First-principles data

* trigonal SnGe2SSe2 (space group P3m1), (11-20) surface, film thickness 7.9 Å: HSE03 calculated smallest direct gap 1.217 eV
* trigonal Sr2CaF6 (space group P-3m1), neutral missing Sr atom, 36-atom host supercell: DFT-LDA mean outward shift of the defect site's first shell of neighbours 0.145 Å, largest shift of a host atom 0.175 Å
* orthorhombic MgSiN2 (space group Pna2_1): PBE+D3(BJ) calculated widest gap near the Fermi level 4.017 eV, calculated gap between filled and empty levels 4.017 eV [lab value: band gap = 5.6 eV (wurtzite-type superstructure, orthorhombic, powder, X-ray absorption and emission spectroscopy)]
* MgLuYAl (space group F-43m): PET-OMat-S (machine-learned potential) longitudinal speed of sound in a polycrystal 4.277 km/s, transverse speed of sound in a polycrystal 2.502 km/s, elastic Debye temperature 286.0 K
* monoclinic PdPt7Se8 (space group Pm): r2SCAN meta-GGA (remark: doubtful: it includes the strain energy of another functional's geometry) energy of mixing from PdSe and PtSe in the P42/m structure -1.492 meV/atom
* PtCuAl4 (space group R-3m), (11-20) surface, 6.2 Å film: DFT (PBEsol) density of states within about 0.2 eV of the Fermi level 0.422 states/eV per atom
* trigonal Ti2HfCN2 (space group P-3m1): SevenNet-l3i5 (machine-learned potential) (remark: without LO-TO splitting) highest zone-center phonon frequency 525 cm⁻¹
* sinoite (Si2N2O), (0 1 0) surface, film thickness 8.2 Å: RPBE (remark: doubtful: it includes the strain energy of another functional's geometry) surface energy 1.85 J/m²
* tetragonal WGe2 (space group I4/mmm), (1 0 0) surface, film thickness 5.0 Å: r2SCAN meta-GGA density of states within about 0.2 eV of the Fermi level 0.472 states/eV per atom
* rhombohedral PbCdSeTe (space group R3m), Cl atom occupying a Te lattice site, dopant: Cl, 14.3%: DFT (PBE) calculated widest gap near the Fermi level 0.308 eV, calculated gap between filled and empty levels 0.000 eV
* tetragonal Lu2Si3N4O3 (space group P-42_1m), (1 0 0) surface, film thickness 7.6 Å: DFT (PBE) mean distance to the nearest neighbour 1.731 Å, distance between the film's outermost nuclei 6.354 Å, shortest distance between two atoms 1.585 Å
* orthorhombic VW (space group Cmmm), (0 1 0) surface, film thickness 11.0 Å: DFT (PBE) density of states within about 0.2 eV of the Fermi level 0.870 states/eV per atom